When SnSeTe (C2/m) (under biaxial strain of +0.5% in the (100) plane) is calculated with DFT-HSE06, the calculated band gap is 0.00 eV.
When U3O8 (Cmmm) (started as Cmmm) is calculated with DFT-PBEsol (remark: doubtful), the calculated band gap is 0.00 eV. Experiment gives U3O8 (Amm2) a band gap of 1.89 eV (film, UV-vis spectroscopy).
When SrMnZnAs (P4/nmm) is calculated with HISS, the calculated band gap is 0.00 eV.
When CaLaMn$_4$Ge$_4$ (P4/mmm) is calculated with rev-vdW-DF2, the calculated band gap is 0.00 eV.